We ran r2SCAN+D3(BJ)-ATM on YPt2Si2 (space group I4/mmm) and found that its average DOS within approximately ±0.2 eV of the Fermi level is 0.541 states/eV per atom. When ordered Rb0.25Cs0.75Br0.25I0.25Cl0.5 (space group P4/mmm) is calculated with PET-OMat-S (machine-learned potential), the compression modulus is 10 GPa. We ran DFT-LDA on HfMoS4 (space group P-6m2) (remark: doubtful: it includes the strain energy of another functional's geometry) and found that its formation energy per atom is -1.22 eV/atom. We ran PET-OMat-S (machine-learned potential) on RhPtAl2 (space group C2/m) and found that its G_VRH is 54.48 GPa, its aggregate Young's modulus Y (VRH) is 146.8 GPa, its Hill-averaged Poisson ratio is 0.348, its longitudinal sound velocity vl (polycrystalline) is 4.855 km s⁻¹, its polycrystalline transverse sound velocity is 2.345 km s⁻¹ and its Debye temperature from elastic wave velocities is 320.0 K. When PdNi3Ge4 (space group Pm) (-3% strain along [100], no Poisson relaxation) is calculated with SevenNet-0 (machine-learned potential), the energy relative to the unstrained structure is 7.675 meV atom⁻¹ and the axial stress under uniaxial loading (tensile positive) is -5.820 GPa. We ran GGA-PBEsol on Y2Sc3N5 (space group C2/m) (-3% uniaxial strain along [100]) and found that its volume per atom is 12.2 Å3/atom. When WReTe4 (space group P21/m) is calculated with r²SCAN (remark: doubtful: it includes the strain energy of another functional's geometry), the formation energy per atom is -0.05 eV/atom. When ordered YGa0.5Al0.5N2 (space group Cm) is calculated with GGA-PBE, the harmonic mean of the directional hole effective masses is 3.036 m_e. When Pt2GeSi (space group Pmc21) (+2.25% shear strain between [100] and [001]) is calculated with PW91, the average DOS within approximately ±0.2 eV of the Fermi level is 0.248 states/eV per atom. When O3-sodium cobalt oxide (-4.5% strain along [0001], no Poisson relaxation) is calculated with DFT-LDA, the energy relative to the unstrained structure is 14.94 meV atom⁻¹ and the axial stress under uniaxial loading (tensile positive) is -12.21 GPa. When Pr2NiTiO6 (space group Fm-3m) (under an applied pressure of 8 GPa) is calculated with RPBE+U, the electronic density of states at the Fermi level N(EF) is 2.000 states/eV per atom, the degree of spin polarisation around EF is 100 % and the maximum atom-resolved spin moment is 2.064 Bohr magnetons. When B1 sodium fluoride is calculated with HSE06@PBE, the theoretical band gap Eg is 8.53 eV. Experiment gives it a band gap of 11.5 eV. We ran GGA-PBE on AgF (argentous fluoride) (space group Fm-3m) (cell parameters taken from NaF) and found that its average band velocity magnitude at EF is 2.420 10⁵ m/s. We ran PET-OMat-S (machine-learned potential) on PbSiCSn (space group Cm) (remark: without LO-TO splitting) and found that its ω_max(Γ) is 746 cm^-1. We ran PBE+U on BaSr2Cr3O9 (space group P1) and found that its lattice parameter a is 5.642 Å, its cell parameter along the b axis is 5.643 Å and its length of lattice vector c is 7.678 Å. We ran DFT-LDA on TiMo (space group Cmmm) (+1% uniaxial strain along [010]) and found that its softest optical mode frequency at q = 0 (negative if unstable) is 182.9 cm^-1.